With HSE06+D3, we obtain for C$_2$Cl$_4$N$_3$P (Cmcm, no. 63) (pressurized to 1 GPa) a V/N of 18.8 Å^3/atom.
With HISS+SOC, we obtain for Sn$_3$Ti$_3$CoSeS (P$\bar{6}$, no. 174) a V/N of 18.2 Å^3/atom.
With PBEsol, we obtain for Li4CoSn2S7 (C2) a V/N of 20.9 Å^3/atom.
With SCAN, we obtain for Cd2SnO4 (C2/m) (remark: doubtful: it includes the strain energy of another functional's geometry) an E$_f$ of -1.46 eV per atom.
With LDA, we obtain for CuS (C2/m) (remark: doubtful: it relaxed to a cell whose proportions differ from the given one's by over 8%) a V/N of 13.4 Å^3/atom. Experimentally, CuS (P63/mmc) has a volume of 16.97 Å³/atom (diffraction).
With MVS, we obtain for ordered Zr$_{0.125}$Ti$_{0.875}$S (P$\bar{6}$m2, no. 187) (remark: doubtful: the average over energy may be far from the value at the Fermi level itself, and can even change the other way) an electronic density of states near the Fermi level (within about 0.4 eV) of 0.248 states/eV per atom.
With r²SCAN, we obtain for Pb2Mg5S4Se3 (R3m) (on the lattice of Hg2Mg5S4Se3) an electron band mass of 0.88 mₑ.
Calculations on C$_{16}$H$_{11}$BrO (P2$_1$/c, no. 14) (pressurized to 3 GPa) with r2SCAN+D3(BJ)-ATM (remark: doubtful) yield an electron band mass of 4.21 mₑ.
Calculations on AgY$_3$As$_2$Te$_2$ (P$\bar{4}$m2, no. 115) with optPBE-vdW yield a V/N of 32.2 Å^3/atom.
With r²SCAN, we obtain for Pt5Ge (C2/m) a theoretical density of 18.89 g/cc, a mean NN distance of 2.538 Å, a length of lattice vector a of 5.585 Å, a b-axis length of 7.637 Å, a cell parameter along the c axis of 8.693 Å and a β (conventional cell) of 96.32 deg.
With PBEsol, we obtain for CrC (Fm$\bar{3}$m, no. 225) a magnetic moment per atom of 0.40 μB/atom.
Calculations on AlTe (Fm-3m) with N12-SX yield an electronic density of states near the Fermi level (within about 0.2 eV) of 0.374 states/eV per atom and a mean magnitude of the group velocity on the Fermi surface of 11.72 10⁵ m/s.
Calculations on Hf$_2$TaGe$_2$ (P4/mbm, no. 127) with PBEsol yield an E$_f$ of -0.71 eV per atom.
With r2SCAN+D3(BJ), we obtain for C$_{28}$H$_{32}$CdO$_9$ (C2, no. 5) (remark: doubtful: the cell isn't fully relaxed) a V/N of 9.1 Å^3/atom. In experiments on it, the volume is 9.73 Å³/atom (295 K, diffraction).
Calculations on Rh$_5$Fe (P4/mmm, no. 123) with PBEsol (remark: not the ground state) yield an electronic density of states near the Fermi level (within about 0.2 eV) of 1.277 states/eV per atom, a DOS spin polarization near E$_F$ of 3.36 %, a largest on-site spin moment of 2.418 Bohr magnetons and a m$_L$ (most magnetic element) of 0.061 Bohr magnetons.
With PBEsol, we obtain for SrAg$_2$Te$_2$ (C2/c, no. 15) a V/N of 30.0 Å^3/atom.